Measurements on GaN (P63mc) find a shear modulus of 123 GPa (isotropic average of measured elastic constants) and a Young's modulus of 290 GPa. DFT-r2SCAN predicts that tetragonal GaN (gallium(III) nitride) (#136) has a shear modulus of 94 GPa and a Young's modulus of 241 GPa.

DFT-PBEsol gives tetragonal Ba₄PbAcIn₂O₁₀ (#123) a shear modulus of 44 GPa and a Young's modulus of 114 GPa.

DFT-r2SCAN gives monoclinic Y₄ThN₅ (#12) a shear modulus of 114 GPa and a Young's modulus of 279 GPa.

DFT-r2SCAN gives WCrCo2B2 (Pmn21) a shear modulus of 183 GPa and a Young's modulus of 454 GPa.

DFT-r2SCAN gives tetragonal Ag₆GeO₄(SO₄) (#141) a shear modulus of 21 GPa and a Young's modulus of 59 GPa.

r2SCAN+rVV10 predicts that tetragonal Cs₈PdI₆ (#139) has a shear modulus of 7 GPa and a Young's modulus of 18 GPa.

DFT-r2SCAN gives orthorhombic LaTi₃VN₅ (#59) a shear modulus of 122 GPa and a Young's modulus of 310 GPa.

DFT-r2SCAN gives Ti2Ta4C5 (C2/m) a shear modulus of 182 GPa and a Young's modulus of 442 GPa.